Computed values

We ran HSE06+D3 on ScHOSe [Cmc2$_1$] and found that its density is 3.419 g/cm³, its nearest-neighbor distance averaged over all atoms is 1.767 Å, its length of lattice vector a is 3.621 Å, its unit-cell parameter b is 19.15 Å, its unit-cell edge length c is 3.949 Å and its average distance from the O site to its 4 nearest neighbors is 2.123 Å.
We ran PBEsol on strontium nickel oxide (Sr$_2$NiO$_4$) [I4/mmm] (opposite spins on successive (101) layers) and found that its density is 5.632 g/cm³ and its nearest-neighbor distance averaged over all atoms is 2.065 Å.
We ran r2SCAN on AcAgSeO6 [P312] and found that its density is 6.673 g/cm³, its nearest-neighbor distance averaged over all atoms is 1.923 Å, its length of lattice vector a is 5.315 Å, its unit-cell edge length c is 5.185 Å and its average distance from the Se site to its 6 nearest neighbors is 1.801 Å.
When InAlBaPo$_4$ [P4$_2$22] is calculated with r2SCAN, the density is 6.641 g/cm³, the nearest-neighbor distance averaged over all atoms is 2.952 Å, the length of lattice vector a is 8.870 Å and the unit-cell edge length c is 7.087 Å.
When V$_2$Ti$_2$SSe$_7$ [P3m1] is calculated with r2SCAN+D3(BJ), the density is 5.175 g/cm³, the nearest-neighbor distance averaged over all atoms is 2.507 Å, the length of lattice vector a is 3.388 Å, the unit-cell edge length c is 25.25 Å and the average distance from the V site to its 6 nearest neighbors is 2.484 Å.
We ran r2SCAN on Au2SnP2 [P-3m1] and found that its density is 9.740 g/cm³, its nearest-neighbor distance averaged over all atoms is 2.596 Å, its length of lattice vector a is 3.946 Å and its average distance from the Au site to its 7 nearest neighbors is 2.727 Å.
When Ni6Ag2Sn4BiSb [P1] is calculated with r2SCAN, the density is 9.229 g/cm³, the nearest-neighbor distance averaged over all atoms is 2.584 Å, the length of lattice vector a is 6.371 Å, the unit-cell parameter b is 6.681 Å, the unit-cell edge length c is 6.685 Å and the average Ag-site bond length (first coordination sphere) is 2.848 Å.
When LaAuCu$_4$ intermetallic [F$\bar{4}$3m] is calculated with PBEsol, the density is 10.62 g/cm³, the nearest-neighbor distance averaged over all atoms is 2.658 Å, the length of lattice vector a is 7.173 Å and the average distance from the La site to its 16 nearest neighbors is 3.010 Å.
When Eu$_2$GeN$_2$O$_2$ [P$\bar{3}$m1] is calculated with PBEsol, the density is 6.464 g/cm³, the nearest-neighbor distance averaged over all atoms is 2.025 Å, the length of lattice vector a is 3.777 Å, the unit-cell edge length c is 9.078 Å and the average distance from the Ge site to its 2 nearest neighbors is 1.691 Å.
When niobium molybdenum platinum selenide (NbMo$_2$PtSe$_8$) [P2/m] is calculated with r2SCAN+rVV10, the density is 7.131 g/cm³, the nearest-neighbor distance averaged over all atoms is 2.552 Å, the length of lattice vector a is 5.975 Å, the unit-cell parameter b is 3.492 Å, the unit-cell edge length c is 12.41 Å and the β (conventional cell) is 90.64 degrees.
When RbKLi2Cd2Te4 [C222] is calculated with PBEsol, the density is 4.733 g/cm³, the nearest-neighbor distance averaged over all atoms is 3.025 Å, the length of lattice vector a is 6.385 Å, the unit-cell parameter b is 15.04 Å, the unit-cell edge length c is 6.383 Å and the average distance from the K site to its 8 nearest neighbors is 3.792 Å.
We ran r2SCAN on HfIrSi [Pnma] and found that its density is 14.07 g/cm³, its nearest-neighbor distance averaged over all atoms is 2.551 Å, its length of lattice vector a is 6.482 Å, its unit-cell parameter b is 3.937 Å, its unit-cell edge length c is 7.375 Å and its average distance from the Hf site to its 16 nearest neighbors is 3.052 Å. In the lab, HfIrSi (Pnma) shows a = 6.523, b = 3.912, c = 7.353 Å (polycrystal, powder X-ray diffraction, on the paper's own axes).